rhombohedral Ca2F3Cl (space group R3m), (11-20) face, t_film = 7.8 Å | WC (remark: doubtful: it includes the strain energy of another functional's geometry) | surface energy: 0.6 J/m²
orthorhombic FeMgF4 (space group Cmmm), (010) face, t_film = 6.8 Å | MACE-MPA-0 (machine-learned potential) | surface energy: 0.5 J/m²
monoclinic ordered Ga0.75Al0.25N (space group Pm) | GW (G0W0@PBEsol) | calculated band gap: 3.4 eV [measured: Ga0.75Al0.25N (alloy, P63mc): band gap 3.95 eV (film, 106 nm, 300 K, spectroscopic ellipsometry)]
orthorhombic VTaIn2O8 (space group Amm2) | PBEsol | volume: 14 Å³ per atom
triclinic ordered Si0.5Ge0.5 (space group P1), neutral missing Si atom (site 3 of 4), Ge-rich environment, 32 atoms per supercell | PBE | defect formation energy: 2.1 eV
β1-ZnNi (space group P4/mmm) | PBEsol | lattice constant a: 2.664 Å | lattice constant c: 3.224 Å | density: 9.008 g/cm³ | mean distance to the nearest neighbour: 2.479 Å | shortest distance between two atoms: 2.479 Å [measured: a = 2.751, c = 3.211 Å (tetragonal)]
Al2GaP2As (space group P3m1), (11-20) surface, 7.9 Å film | r2SCAN | ionization potential: 5.7 eV
MgAl (space group P2/m), (001) surface, 15.1 Å film | PBE (remark: doubtful: it includes the strain energy of another functional's geometry) | surface energy: 0.6 J/m²
NiCu3 (space group Pmmm), (110) surface, 6.2 Å film | PBE | work function: 4.9 eV
hexagonal Nb5C2N3 (space group P-6m2) | r2SCAN | density of states within about 0.4 eV of the Fermi level: 0.409 states/eV per atom
SnGeSe2 (space group Pmc21), sheet, 3 layers | rev-vdW-DF2 (remark: doubtful) | ionization potential: 4.9 eV
tetragonal Ga3PtY (space group I-4m2) | PBEsol | density of states within about 0.4 eV of the Fermi level: 0.387 states/eV per atom
triclinic ordered Sb2Se0.5Te2.5 (space group P-1), neutral Se on the Te site (site 1 of 3), supercell size: 30 atoms | rev-vdW-DF2 | mean outward shift of the defect site's first shell of neighbours: -0.050 Å | largest shift of a host atom: 0.064 Å
monoclinic AlZnIr4B4 (space group C2/m), neutral missing B atom (site 1 of 2), 30-site supercell, all Δμ = 0 relative to the elemental phases | PET-OMat-S (machine-learned potential) (remark: doubtful: it relaxed to a cell whose proportions differ from the given one's by over 8%) | defect formation energy: 0.5 eV
Mg2SnSiN4 (space group Pm) | LDA (remark: doubtful: it includes the strain energy of another functional's geometry) | energy of mixing from MgSnN2 and MgSiN2 in the R3m structure: 20.00 meV/atom
Mg3Zn2O5 (space group R-3m), F substituting for O (site 3 of 3), 1 in 20 | PBEsol | lattice constant a: 3.018 Å | lattice constant c: 36.88 Å | mean distance from the doped site to its 6 nearest neighbours: 2.239 Å | change in volume per atom: 2.139 %
cubic MgO (space group Fm-3m), N on the O site, sublattice concentration 1/16 | PBEsol | net spin moment of the cell: 0.999 μB | largest spin moment on one atom: 0.436 μB
monoclinic NiRuGe2 (space group P2_1), (100) face, t_film = 14.3 Å | PET-OMat-S (machine-learned potential) | surface energy: 1.3 J/m²
orthorhombic PtGe2 (space group Pnnm), (100) face, t_film = 5.8 Å | PBEsol | mean distance to the nearest neighbour: 2.426 Å | distance between the film's outermost nuclei: 4.776 Å | shortest distance between two atoms: 2.422 Å
InTe (space group P63/mmc), sheet, 1 layer | r2SCAN | calculated smallest direct gap: 2.058 eV [measured: InTe (P63/mmc): band gap 1.8 eV (film, 2 layers, scanning tunnelling spectroscopy)]
Janus PtSSe, two-dimensional structure, 2L | PBE+D3(BJ) | mean distance to the nearest neighbour: 2.445 Å | height between the outermost atoms: 7.415 Å | mean spacing of the layers: 4.868 Å
tetragonal SrEuO2 (space group P4/mmm), (110) face, t_film = 7.7 Å | r2SCAN | net moment: 1.7 μB per atom
Sn2SiGe3 (space group P3m1), neutral Si vacancy (next to 4 Sn), 36-atom cell | r2SCAN (remark: doubtful) | net spin moment of the cell: 0.386 μB | largest spin moment on one atom: 0.053 μB
orthorhombic Sb2Se3 (space group Pnma), two-dimensional structure, 2L | LDA | electron affinity: 4.5 eV [measured: Sb2Se3 (Pnma): electron affinity 4.15 eV]
Tl2Ga2Se3Te (space group R3m), Sb substituting for Se (site 3 of 3), 16.7% Sb | PBE+D3(BJ) | calculated gap between filled and empty levels: 0.000 eV
sulvanite-type TaCu3Se4, neutral missing Cu atom, 32-site supercell, all Δμ = 0 relative to the elemental phases | r2SCAN | defect formation energy: 1.1 eV
TaNbAsP (space group P3m1) | MACE-MPA-0 (machine-learned potential) | energy of formation: -0.8 eV per atom
trigonal AlRhTh (space group P31m), neutral missing Rh atom (next to 6 Al and 3 Th), 27-site supercell, all Δμ = 0 relative to the elemental phases | PET-MAD-S 1.6 (machine-learned potential) | defect formation energy: 3.3 eV
SnGeSeTe (space group Pm), sheet, 1 layer | PBE0@PBE | calculated band gap: 1.6 eV
rhombohedral Al7P4As3 (space group R3m), neutral missing P atom (site 2 of 4), supercell size: 42 atoms | PBEsol+D3(BJ) | calculated widest gap near the Fermi level: 0.545 eV | calculated gap between filled and empty levels: 0.000 eV
orthorhombic TiTa2C3 (space group Immm) | PBEsol | density of states within about 0.4 eV of the Fermi level: 0.298 states/eV per atom
TaSnTe4 (space group P2/m), sheet, 1 layer | PBE+D3(BJ) | calculated band gap: 0.0 eV